Benchmark for NaSn2 (C2/m)

Volume: calculated: r2SCAN 29.55 Å³/atom | expt.: 28.91 Å³/atom (150 K, diffraction)
Formation energy: calculated: PBEsol -0.179 eV/atom; MACE-MPA-0 (machine-learned potential) -0.149 eV/atom; r2SCAN -0.192 eV/atom | expt.: -62.75 kJ/mol, or -0.2168 eV/atom (formation enthalpy, 298 K, acid solution calorimetry)